Calculated properties

wurtzite GaP (P63mc)
functional: HSE06@PBE
theoretical band gap: 2.03 eV
expt.: GaP (P63mc): band gap 2.19 eV (nanostructure, film, 10 K, photoluminescence excitation)